Computed values

- Mg2NiOF4 (No. 36): PBE+U formation enthalpy -3.06 eV atom⁻¹
- ordered GaAs0.25Sb0.75 (No. 65): PBEsol (remark: doubtful: it relaxed to a cell whose proportions differ from the given one's by over 8%) formation enthalpy 0.10 eV atom⁻¹
- L12 VPd3: SevenNet-l3i5 (machine-learned potential) (remark: not the ground state) formation enthalpy -0.23 eV atom⁻¹
- cesium cadmium tin chloride (Cs2CdSnCl6) (No. 123): PBEsol formation enthalpy -1.50 eV atom⁻¹
- strontium niobium tin oxide (Sr2NbSnO6) (No. 123): LDA (remark: doubtful: it includes the strain energy of another functional's geometry) formation enthalpy -2.87 eV atom⁻¹
- In5GaAs6 (P3m1): PBE+D3 (remark: doubtful: it includes the strain energy of another functional's geometry) formation enthalpy -0.24 eV atom⁻¹
- Pd-Ni compound Pd3Ni4 (No. 166), ferromagnetically ordered: PBEsol formation enthalpy 0.07 eV atom⁻¹
- In5NAs4 (No. 8): PBE+SOC (remark: doubtful: it includes the strain energy of another functional's geometry) formation enthalpy -0.14 eV atom⁻¹
- ZnPbSSe (P3m1): TPSS (remark: doubtful: it includes the strain energy of another functional's geometry) formation enthalpy -0.47 eV atom⁻¹
- SbGa2PAs2 (No. 44): WC (remark: doubtful: it includes the strain energy of another functional's geometry) formation enthalpy 0.02 eV atom⁻¹
- willemite-II silicon nitride: PBEsol formation enthalpy -1.09 eV atom⁻¹; vs expt.: Si3N4 (P63): formation enthalpy -1.226 eV/atom (powder, 298.15 K, fluorine combustion calorimetry)
- AgHgAsO3 (No. 9): PBEsol formation enthalpy -0.62 eV atom⁻¹
- zirconium vanadium nitride (ZrV4N5) (No. 139): LDA formation enthalpy -1.48 eV atom⁻¹
- Ga6N5P (No. 156): PBEsol formation enthalpy -0.42 eV atom⁻¹
- silver indium gallium telluride (Ag2InGaTe4) (No. 40): PW91 formation enthalpy -0.20 eV atom⁻¹
- Tl2OsCl3Br3 (No. 42): r2SCAN (remark: doubtful: it includes the strain energy of another functional's geometry) formation enthalpy -0.83 eV atom⁻¹
- Au-Ag-Sn compound Au2AgSn3 (No. 164): PBEsol formation enthalpy -0.16 eV atom⁻¹
- Sc-Y compound ScY (No. 166): PET-OMat-S (machine-learned potential) formation enthalpy 0.08 eV atom⁻¹
- platinum palladium nickel silicide (PtPdNi2Si4) (No. 6): LDA formation enthalpy -0.63 eV atom⁻¹
- Ni-Pd compound Ni3Pd (No. 12): MACE-MPA-0 (machine-learned potential) formation enthalpy 0.03 eV atom⁻¹
- PbTiTa2Se8 (Cm): PBE (remark: doubtful: it includes the strain energy of another functional's geometry) formation enthalpy -0.58 eV atom⁻¹
- L12 PdCu3: PET-OMat-S (machine-learned potential) formation enthalpy -0.11 eV atom⁻¹
- hafnium tin oxide (HfSnO4) (No. 166): vdW-DF-cx (remark: doubtful: it includes the strain energy of another functional's geometry) formation enthalpy -2.68 eV atom⁻¹
- TiMoAl6 (P4/mmm): PBEsol (remark: doubtful: it includes the strain energy of another functional's geometry) formation enthalpy -0.36 eV atom⁻¹